First-principles data

We ran DFT-HSE06 on ZrCO3F2 in #35 and found that its theoretical least direct gap is 5.25 eV and its density is 3.15 g/cm³.
We ran r2SCAN+rVV10 on PdSi3P4 in #215 and found that its density is 3.59 g/cm³ and its cohesive energy is 4.33 eV/atom.
When ellisite (Tl3AsS3) in R3m is calculated with DFT-r2SCAN, the formation energy is -0.40 eV per atom.
We ran DFT-r2SCAN on Mg2Yb in #194 and found that its volume is 26.8 Å³ per atom. Measurements on Mg2Yb (P63/mmc) find a volume of 28.33 Å³/atom (diffraction).
When BeLi2F4 in #40 is calculated with r2SCAN+rVV10, the theoretical band gap is 7.83 eV.
We ran r2SCAN+rVV10 on CsCaI3 in I4/mcm and found that its theoretical least direct gap is 4.38 eV.
When In2MgTe4 in #121 is calculated with r2SCAN with independent particles and rev-vdW-DF2's gap, where absorption reaches 1 per μm, the photon energy at which absorption reaches 1 per μm is 0.89 eV.
When Os2Y in #227 is calculated with DFT-r2SCAN, the net magnetic moment is 0.00 μB per atom.
When GaPdSc in #62 is calculated with DFT-r2SCAN, the density is 7.10 g/cm³, the energy above competing phases is -61 meV/atom, the cohesive energy is 4.55 eV/atom and the states at Fermi level is 0.45 per eV per atom.
We ran DFT-r2SCAN on TlRb2I2Br in #164 and found that its volume is 39.1 Å³ per atom.
We ran PBEsol, from the optical spectrum on Pd2LaSi2 in #139 (wavelength: 633, thickness: 10) and found that its plasma energy of the free electrons is 5.09 eV.
We ran DFT-r2SCAN on RbZnSO4Cl in #14 and found that its net magnetic moment is 0.00 μB per atom.
We ran G0W0@r2SCAN, before the exciton on Na2NO3Cl in #62 and found that its theoretical band gap by G0W0, before the exciton is 7.84 eV.
When MoO3 in #9 is calculated with DFT-r2SCAN, the static dielectric constant is 19.7. In the lab, MoO3 (Pnma) shows a static permittivity of 18 (298 K, at 1-40 kHz).
When YNiC in P42/mmc is calculated with r2SCAN, at 300 K with vibrations, the volume at 300 K with vibrations by r2SCAN is 15.23 Å³ per atom.
When Al3Ga2Pt3Si in #156 is calculated with DFT-r2SCAN, the share of sunlight that a flat surface absorbs is 22 %, the plasmonic quality −ε1/ε2 at 532 nm is 2.30, the reflectance at 532 nm is 76 %, the transmittance of daylight through a film 10 nm thick is 60 % and the contrast of the reflectance between polarisations at 532 nm is 7 points.
We ran DFT-r2SCAN on BaAg2GeAs in I4mm and found that its resistivity at 300 K of a square wire 8 nm wide in r2SCAN is 44.7 μΩ cm.
When AuK3Se2 in #167 is calculated with r2SCAN+rVV10, the static dielectric constant is 6.2.
When CrB-type HfAl in Cmcm is calculated with phonons alone in r2SCAN, at 300 K, the mean free path of electrons at 300 K in r2SCAN is 5.6 nm.
We ran PBEsol, Reuss's bound at 300 K on Dy2Tl5In in I4/mmm and found that its Reuss bulk modulus at 300 K by PBEsol is 53.9 GPa.
We ran DFT-r2SCAN on Y2ON in #187 and found that its net magnetic moment is 0.00 μB per atom.
When TiBaO3 in #62 is calculated with DFT-r2SCAN, the net magnetic moment is 0.00 μB per atom.
We ran DFT-r2SCAN on La3Ge6N11 in #100 and found that its formation energy is -0.70 eV per atom.
When AlSbBr5 in #2 is calculated with r2SCAN+D4, the density is 3.43 g/cm³ and the energy above competing phases is 53 meV/atom.
When LaSrNaBr6 in #143 (temperature: 300) is calculated with Boltzmann equation in r2SCAN, the mean lattice thermal conductivity in r2SCAN at 300 K is 0.84 W/(m K), the lattice thermal conductivity in its worst direction at 300 K by the Boltzmann equation in r2SCAN is 0.72 W/(m K), the ratio of the best direction's lattice thermal conductivity to the worst's at 300 K by the Boltzmann equation in r2SCAN is 1.49, the mean width of the phonons, as a share of their frequency, at 300 K by the Boltzmann equation in r2SCAN is 5.2 % and the share of the lattice thermal conductivity that is tunnelling between modes at 300 K by the Boltzmann equation in r2SCAN is 31 %.
When TaNaOCl4 in #5 is calculated with r2SCAN+rVV10, the net magnetic moment is 0.00 μB per atom.
When WZnSr2N4 in #11 is calculated with DFT-HSE06, the theoretical band gap is 2.87 eV.
We ran HSE06+D3 on MoSeS in P63mc and found that its formation energy is -0.86 eV per atom.
When La2Br in #164 is calculated with r2SCAN+rVV10, the formation energy is -0.98 eV per atom.
When Cu3CsS3 in #189 is calculated with r2SCAN+rVV10, the width of the clear window above the lowest plasmon is 1.54 eV, the width of the hyperbolic range of photon energy is 1.48 eV, the chroma C* is 60, the lightness L* is 60, the redness a* is 12 and the yellowness b* is 59.
We ran DFT-r2SCAN on KAsH2 in #11 and found that its volume is 21.5 Å³ per atom.
When GeBr5Cl in #5 is calculated with DFT-r2SCAN, the field gradient Vzz at Cl is 51.73 10²¹ V/m², the asymmetry η of the gradient at Cl is 0.01, the quadrupole resonance frequency of ³⁵Cl is 51.09 MHz and the quadrupole coupling of ³⁵Cl is 102.19 MHz.